* SnZnO2 [P4mm], at 3 GPa: DFT-LDA mean atomic volume 14 Å3/atom
* B$_5$N$_4$P [R3m, rhombohedral]: DFT (PBE) mean atomic volume 7 Å3/atom
* ZrCo$_2$ [Fd-3m, cubic]: EAM (force field) mean atomic volume 14 Å3/atom; vs observed: volume 13.89 Å³/atom (diffraction)
* Co$_2$PdPtCu$_4$ [P4mm, tetragonal]: DFT (PBE) mean atomic volume 13 Å3/atom
* orthorhombic tridymite (SiO$_2$) [C222$_1$, orthorhombic], biaxial ε$_∥$ = +3%, (100) plane: non-SCC DFTB (tight binding) mean atomic volume 15 Å3/atom; vs observed: unstrained SiO2 (C2221): volume 15.08 Å³/atom (diffraction)
* MoSi [P2$_1$3, cubic]: DFT (r2SCAN) mean atomic volume 14 Å3/atom
* Ti3Ta2Nb2N7 [R3m]: DFT (PBE) mean atomic volume 10 Å3/atom
* Ga3AlN4 [P-43m], +1% uniaxial strain along [111]: PET-OMAD-S (machine-learned potential) mean atomic volume 11 Å3/atom
* CoTe [P6$_3$/mmc, hexagonal]: DFT (PBE) mean atomic volume 17 Å3/atom
* Ni4Sn3Si [Pm]: DFT (PBEsol) mean atomic volume 15 Å3/atom
* Cd3PBi [P3m1], at 2 GPa: CHGNet 0.3.0 (machine-learned potential) mean atomic volume 25 Å3/atom
* SnPtS2Se2 [Pm], at 8 GPa: DFT-LDA mean atomic volume 18 Å3/atom